{"compound": "wurtzite zinc sulfide", "system": "Ir replacing Zn, 1-in-18 replacement", "method": "r²SCAN", "unit-cell edge length a [Å]": 3.808, "lattice constant c [Å]": 6.255, "average distance from the impurity site to the 4 nearest atoms [Å]": 2.362, "relative change in volume per atom [%]": 0.281}
{"compound": "tetragonal V₅Pt₄Pd", "space_group": "#123", "system": "Au replacing Pt (site 2 of 2), 12.5% Au doping", "method": "r²SCAN", "unit-cell edge length a [Å]": 2.685, "lattice constant c [Å]": 19.58, "average distance from the impurity site to the 12 nearest atoms [Å]": 2.743, "relative change in volume per atom [%]": 0.755}
{"compound": "trigonal Ti₃Nb₂W₂N₇", "space_group": "#156", "system": "Ta replacing Nb (site 1 of 2), 25% Ta doping", "method": "r²SCAN", "unit-cell edge length a [Å]": 2.889, "lattice constant c [Å]": 19.66, "average distance from the impurity site to the 6 nearest atoms [Å]": 2.210, "relative change in volume per atom [%]": -0.037}
{"compound": "chalcopyrite CuBSe₂", "system": "Ge replacing B, 1-in-8 replacement", "method": "r²SCAN", "unit-cell edge length a [Å]": 5.331, "lattice constant c [Å]": 9.956, "average distance from the impurity site to the 4 nearest atoms [Å]": 2.490, "relative change in volume per atom [%]": 4.626}
{"compound": "tetragonal SrPd₄In₆", "space_group": "#121", "method": "r²SCAN", "unit-cell edge length a [Å]": 7.036, "lattice constant c [Å]": 10.00, "volumetric mass density [g/cc]": 8.063, "average distance from each atom to its closest neighbor [Å]": 2.727, "minimum atomic pair distance r_min [Å]": 2.653}
{"compound": "tetragonal Hf₄Zr₃C₂N₅", "space_group": "#107", "method": "r²SCAN", "unit-cell edge length a [Å]": 3.239, "lattice constant c [Å]": 32.15}
{"compound": "GaAlTe2", "space_group": "P-6m2", "system": "Zn substituting for Ga, 1 in 8", "method": "r2SCAN+D3(BJ)", "unit-cell edge length a [Å]": 4.093, "lattice constant c [Å]": 16.73, "average distance from the impurity site to the 4 nearest atoms [Å]": 2.569, "relative change in volume per atom [%]": -1.562}
{"compound": "orthorhombic TaW₃N₄", "space_group": "#25", "method": "r²SCAN", "unit-cell edge length a [Å]": 2.875, "b-axis lattice constant [Å]": 2.883, "lattice constant c [Å]": 9.962}
{"compound": "tetragonal LaZnAl₂Si", "space_group": "#107", "system": "Hf replacing La, 1-in-9 replacement", "method": "r²SCAN", "unit-cell edge length a [Å]": 4.212, "lattice constant c [Å]": 10.74, "average distance from the impurity site to the 16 nearest atoms [Å]": 3.262, "relative change in volume per atom [%]": -1.783}
{"compound": "HfRhNi4", "space_group": "F-43m", "system": "Mn substituting for Rh, 1 in 4", "method": "GGA-PBEsol", "unit-cell edge length a [Å]": 6.659, "average distance from the impurity site to the 16 nearest atoms [Å]": 2.792, "relative change in volume per atom [%]": 0.475}
{"compound": "tetragonal La₃Ni₂N₃P₂", "space_group": "#139", "method": "r²SCAN", "unit-cell edge length a [Å]": 3.804, "lattice constant c [Å]": 21.40}
{"compound": "tetragonal MgSc₂Fe", "space_group": "#123", "method": "r²SCAN", "unit-cell edge length a [Å]": 3.152, "lattice constant c [Å]": 7.759, "volumetric mass density [g/cc]": 3.662, "average distance from each atom to its closest neighbor [Å]": 2.794, "minimum atomic pair distance r_min [Å]": 2.675}
{"compound": "Mg5Ni", "space_group": "P-62m", "system": "Sn substituting for Mg (next to 10 Mg and 2 Ni), 1 in 30", "method": "r²SCAN", "unit-cell edge length a [Å]": 5.260, "lattice constant c [Å]": 4.748, "average distance from the impurity site to the 12 nearest atoms [Å]": 2.994, "relative change in volume per atom [%]": -0.091}
{"compound": "orthorhombic NaPoSeS", "space_group": "#22", "method": "GGA-PBEsol", "remark": "doubtful: the k-mesh, or the interpolation on it, may be too coarse", "unit-cell edge length a [Å]": 8.291, "b-axis lattice constant [Å]": 8.305}
{"compound": "Pd4CuAl3", "space_group": "P4/mmm", "method": "r²SCAN", "unit-cell edge length a [Å]": 3.026, "lattice constant c [Å]": 12.15, "volumetric mass density [g/cc]": 8.512, "average distance from each atom to its closest neighbor [Å]": 2.603, "minimum atomic pair distance r_min [Å]": 2.570}
{"compound": "hexagonal Mg₁₅Sb", "space_group": "#187", "system": "Cu replacing Mg (site 2 of 5), 1-in-45 replacement", "method": "r²SCAN", "unit-cell edge length a [Å]": 6.342, "lattice constant c [Å]": 10.22, "average distance from the impurity site to the 12 nearest atoms [Å]": 3.062, "relative change in volume per atom [%]": -1.635}
{"compound": "tetragonal Ta₄Co₅Sb₅", "space_group": "#82", "system": "Fe replacing Co (7-fold site), 1-in-10 replacement", "method": "r²SCAN", "unit-cell edge length a [Å]": 9.273, "lattice constant c [Å]": 5.919, "average distance from the impurity site to the 7 nearest atoms [Å]": 2.548, "relative change in volume per atom [%]": 0.350}
{"compound": "monoclinic Cs₃HSe₂O₈", "space_group": "#12", "method": "HSE06", "unit-cell edge length a [Å]": 11.43, "b-axis lattice constant [Å]": 6.353, "lattice constant c [Å]": 8.838, "conventional-cell β [°]": 116.0, "expt.": "a = 10.901, b = 6.391, c = 8.448 Å (295 K, powder X-ray diffraction, on the paper's own axes)"}
{"compound": "trigonal Sn₃GeSSe₇", "space_group": "#156", "method": "r2SCAN+D3(BJ)", "unit-cell edge length a [Å]": 3.749, "lattice constant c [Å]": 24.68}
{"compound": "tetragonal BaHfN₂", "space_group": "#129", "system": "Ge replacing N (6-fold site), 1-in-16 replacement", "method": "r²SCAN", "unit-cell edge length a [Å]": 4.146, "lattice constant c [Å]": 8.707, "average distance from the impurity site to its closest neighbour [Å]": 2.561, "relative change in volume per atom [%]": 4.424}
{"compound": "orthorhombic La₂Ir₄Ge₃Si", "space_group": "#21", "system": "Zn replacing Ge (4-fold site), 1-in-9 replacement", "method": "r²SCAN", "unit-cell edge length a [Å]": 6.021, "b-axis lattice constant [Å]": 6.012, "lattice constant c [Å]": 10.20, "average distance from the impurity site to the 4 nearest atoms [Å]": 2.504, "relative change in volume per atom [%]": -0.094}
{"compound": "orthorhombic InSb (indium antimonide)", "space_group": "#63", "system": "Ga replacing In (site 1 of 2), 8.33% Ga doping", "method": "r²SCAN", "remark": "doubtful: differences from other cells or methods may come from unequal k-meshes, smearings or other settings", "unit-cell edge length a [Å]": 6.074, "b-axis lattice constant [Å]": 6.103, "lattice constant c [Å]": 18.43, "average distance from the impurity site to the 8 nearest atoms [Å]": 3.265, "relative change in volume per atom [%]": -0.909}
{"compound": "orthorhombic Mg₂WO₅", "space_group": "#63", "system": "N replacing O (3-fold site), 1-in-30 replacement", "method": "HSE06", "unit-cell edge length a [Å]": 3.791, "b-axis lattice constant [Å]": 10.10, "lattice constant c [Å]": 10.04, "average distance from the impurity site to the 3 nearest atoms [Å]": 2.082, "relative change in volume per atom [%]": 0.342}
{"compound": "orthorhombic ordered Si₀.₅Sn₀.₅", "space_group": "#53", "system": "Ga replacing Sn, 1-in-16 replacement", "method": "r²SCAN", "unit-cell edge length a [Å]": 4.113, "b-axis lattice constant [Å]": 8.517, "lattice constant c [Å]": 5.985, "average distance from the impurity site to the 4 nearest atoms [Å]": 2.573, "relative change in volume per atom [%]": -1.656}
{"compound": "antiperovskite Rb3AuO", "space_group": "Pm-3m", "system": "Zn substituting for Au, 1 in 7", "method": "r²SCAN", "unit-cell edge length a [Å]": 5.522, "average distance from the impurity site to the 12 nearest atoms [Å]": 4.050, "relative change in volume per atom [%]": 0.726}
{"compound": "monoclinic RbTaSBr₄", "space_group": "#5", "method": "r2SCAN+D3(BJ)", "unit-cell edge length a [Å]": 12.06, "b-axis lattice constant [Å]": 5.215, "lattice constant c [Å]": 7.335}
{"compound": "orthorhombic VMo₂TaS₈", "space_group": "#25", "system": "In replacing Mo (site 2 of 2), 1-in-4 replacement", "method": "r2SCAN+rVV10", "unit-cell edge length a [Å]": 3.290, "b-axis lattice constant [Å]": 12.21, "lattice constant c [Å]": 5.651, "average distance from the impurity site to the 6 nearest atoms [Å]": 2.568, "relative change in volume per atom [%]": 3.656}
{"compound": "Pt4Cu", "space_group": "I4/m", "method": "r²SCAN", "unit-cell edge length a [Å]": 6.133, "lattice constant c [Å]": 3.889, "volumetric mass density [g/cc]": 19.16, "average distance from each atom to its closest neighbor [Å]": 2.701, "minimum atomic pair distance r_min [Å]": 2.698}
{"compound": "TaP", "space_group": "I41md", "system": "Cl substituting for P, 1 in 18", "method": "r²SCAN", "unit-cell edge length a [Å]": 3.327, "average distance from the impurity site to the 6 nearest atoms [Å]": 2.577, "relative change in volume per atom [%]": -0.108}
{"compound": "MgCuSb", "space_group": "Cmc21", "method": "r²SCAN", "unit-cell edge length a [Å]": 4.340, "b-axis lattice constant [Å]": 7.515, "lattice constant c [Å]": 7.180}
{"compound": "Ruddlesden-Popper strontium orthotitanate", "system": "Se replacing O (next to 1 Ti), 12.5% Se doping", "method": "HSE06", "unit-cell edge length a [Å]": 3.859, "lattice constant c [Å]": 16.52, "average distance from the impurity site to its closest neighbour [Å]": 3.032, "relative change in volume per atom [%]": 30.15}
{"compound": "monoclinic Ba₂In₂O₅ (barium indate)", "space_group": "#12", "system": "Pb replacing In, 1-in-8 replacement", "method": "HSE06", "unit-cell edge length a [Å]": 12.00, "b-axis lattice constant [Å]": 4.328, "lattice constant c [Å]": 6.412, "average distance from the impurity site to the 5 nearest atoms [Å]": 2.267, "relative change in volume per atom [%]": 1.620}